We ran r2SCAN on AgCuS2Tl2 (P2_1/c) and found that its E_f is -0.29 eV per atom.

In experiments on ZnP2 (P43212), the formation enthalpy is -101.7 kJ/mol, or -0.3513 eV/atom (tetragonal, 298 K). When alpha-ZnP2 (P43212) is calculated with r2SCAN, the E_f is -0.33 eV per atom.

Experimentally, NaTaO3 (orthorhombic perovskite, Pnma) has a formation enthalpy of -1378 kJ/mol, or -2.856 eV/atom (powder, 298 K, oxide melt solution calorimetry with thermochemical cycle). We ran PBEsol on NaTaO3 (R3c) and found that its E_f is -2.70 eV per atom.

We ran r2SCAN+rVV10 on GaRhZr (P-62m) and found that its E_f is -0.90 eV per atom.

When ScTe (P6_3/mmc) is calculated with r2SCAN, the E_f is -1.32 eV per atom.

When InRhRuTi (P4/nmm) is calculated with r2SCAN, the E_f is -0.68 eV per atom.

In the lab, Bi2Mg3 (P-3m1) shows a formation enthalpy of -36.5 kcal/mol. When alpha-Bi2Mg3 is calculated with r2SCAN, the E_f is -0.32 eV per atom.

We ran PBE on AlAuLa (I4_1md) and found that its E_f is -0.71 eV per atom.